First-principles data

RbRhS2 (R-3m); DFT-HSE06; theoretical bandgap 2.20 eV
hexagonal Ag4 Ga1 Pt2 Si1 (P-6m2, no. 187); r2SCAN+rVV10+SOC; average DOS within approximately ±0.2 eV of the Fermi level 0.412 states/eV per atom
Ca2PtPd (Fm-3m); OFR2; volume 20.6 A^3/atom
rhombohedral Ba1 Pt3 (R-3m, no. 166); DFT-HSE06 (remark: without LO-TO splitting); ω_max(Γ) 158 cm-1
orthorhombic ordered SrS0.25Se0.75 (Pmmm, no. 47); DFT-PBEsol; theoretical bandgap 2.07 eV
monoclinic Cl6 Nb2 Zn1 (C2/m, no. 12), at the lattice parameters of Nb2CdCl6; r2SCAN+D3(BJ); lowest zone-centre optic mode frequency (negative when imaginary) 71.80 cm-1
MgHg3S2Te2 (R3m), +1% biaxial strain in the (0001) plane; DFT-r2SCAN; lowest zone-centre optic mode frequency (negative when imaginary) 16.99 cm-1
tetragonal As2 Pt2 Sr1 (I4/mmm, no. 139); DFT-PBEsol; compression modulus 111 GPa
trigonal Hf3 Se4 Te2 (P-3m1, no. 164); LDA (VWN); average DOS within approximately ±0.2 eV of the Fermi level 0.210 states/eV per atom
monoclinic Ge1 Nb1 Pt1 (P21/m, no. 11); DFT-PBEsol; theoretical bandgap 0.00 eV; vs observed: Ge1 Nb1 Pt1 (Pnma): band gap = 0 eV (metallic, no gap)
Zn3CdAl2P2N8 (P1); PET-MAD-S 1.6 (machine-learned potential); lowest zone-centre optic mode frequency (negative when imaginary) 109.4 cm-1
cubic Ga1 Ir1 Mg1 Ti1 (F-43m, no. 216); DFT-PBEsol; effective mass of electrons 0.89 m₀